Simulation summary

[r2SCAN] Zr3Ta3SiAs2 [No. 189]: V/N = 18.0 A^3/atom
[r2SCAN] VWIrAu [Pmmm]: V/N = 14.8 A^3/atom
[PET-OMat-S (machine-learned potential)] SrAg2GeS2Se2 [No. 5]: lowest optical phonon frequency at Γ (imaginary shown as negative) = 44.47 cm^-1
[LAK] zinc-blende CdS [No. 216]: V/N = 26.5 A^3/atom; vs measured: volume 24.81 Å³/atom (diffraction)
[r²SCAN+D3(BJ)-ATM] SrNbNO2 [P4mm], +4.5% shear strain between [100] and [001]: lowest optical phonon frequency at Γ (imaginary shown as negative) = 137.1 cm^-1, average electronic part of the relative permittivity = 5.063, static refractive index n(0) averaged over directions = 2.250
[optB88-vdW] Y2PdAg [P4/mmm], -1% biaxial strain in the (110) plane: theoretical energy band gap = 0.00 eV
[r²SCAN+D3(BJ)] Te2As2S [No. 166]: E_f = -0.05 eV per atom
[HSE06] Mg3SnTe4 [No. 123]: lowest optical phonon frequency at Γ (imaginary shown as negative) = 39.25 cm^-1
[r2SCAN] VSn [No. 139]: density of states within about 0.4 eV of the Fermi energy = 0.694 states/eV per atom
[MACE-MPA-0 (machine-learned potential)] PtCu6Zn [No. 123]: lowest optical phonon frequency at Γ (imaginary shown as negative) = 88.56 cm^-1
[PBEsol+SOC] La3ZnCd2 [No. 123]: density of states within about 0.2 eV of the Fermi energy = 1.025 states/eV per atom
[LDA] Li2CdSnTe4 [I-42m]: V/N = 30.9 A^3/atom
[GFN1-xTB (tight binding)] In4N3As [No. 6], using the In4N3P cell parameters (remark: without LO-TO splitting): ω_max(Γ) = 416 cm^-1
[PET-OMAD-S (machine-learned potential)] Ca2Pt3Ag [No. 166] (remark: without LO-TO splitting): ω_max(Γ) = 241 cm^-1
[HSE06] TiNb2CN2 [No. 38] (remark: doubtful: it includes the strain energy of another functional's geometry): E_f = -0.94 eV per atom
[HSE06] Pd2Cu2Zn [No. 139]: lowest optical phonon frequency at Γ (imaginary shown as negative) = 104.5 cm^-1
[PET-OMAD-S+D3(BJ) (machine-learned potential)] In2Ga4NP4As [No. 1], biaxial ε∥ = -1%, (100) plane (remark: without LO-TO splitting): ω_max(Γ) = 556 cm^-1
[r2SCAN] HfMoSi [No. 69]: λep = 0.615, electronic mean free path at T = 300 K = 3.003 nm
[MS0] HfTiSe2Te2 [No. 10] (remark: doubtful: it includes the strain energy of another functional's geometry): E_f = -1.02 eV per atom
[GAM] CrBr2Cl [No. 1] (remark: doubtful: it includes the strain energy of another functional's geometry): E_f = -0.89 eV per atom
[HSE06] KAlSiO4 [No. 82]: theoretical energy band gap = 6.38 eV
[vdW-DF2] CdPbAs2 [No. 115], using the CdSnAs2 cell parameters: density of states within about 0.2 eV of the Fermi energy = 0.224 states/eV per atom, Fermi velocity averaged over the Fermi surface = 4.067 10⁵ m/s
[HSE06] TiPt4Al3 [No. 123] (remark: without LO-TO splitting): ω_max(Γ) = 390 cm^-1
[PET-OMAD-S (machine-learned potential)] BaGa3Mg [No. 107]: E_f = -0.34 eV per atom
[PBEsol] wurtzite CdSe [No. 186], biaxial ε∥ = +0.8%, (11-20) plane: V/N = 28.5 A^3/atom; vs measured: unstrained CdSe (P63mc): volume 28.05 Å³/atom (diffraction)
[PBEsol] Cu5Ag3 [Amm2]: E_f = 0.11 eV per atom
[HSE06] Ga2SbTe4 [No. 87]: single-crystal elastic constant C33 = 57.48 GPa, single-crystal elastic constant C44 = 7.36 GPa, Hill-averaged Poisson ratio = 0.205, vL (polycrystal) = 2.274 km/s, transverse elastic wave velocity in the polycrystal = 1.385 km/s, elastic Debye temperature θD = 142.8 K
[PET-OMAD-S (machine-learned potential)] In6GaN2As5 [No. 160]: E_f = 0.08 eV per atom
[r2SCAN] BeHgCdS3 [No. 44]: reciprocal of the direction-averaged inverse hole effective mass = 0.364 mₑ
[PBEsol] BaWAs3 [No. 12]: lowest optical phonon frequency at Γ (imaginary shown as negative) = 58.68 cm^-1
[revM06] GeSi4C4Sn [I-4]: theoretical energy band gap = 3.13 eV
[r2SCAN] GaAlB2Sb4 [No. 8]: E_f = 0.16 eV per atom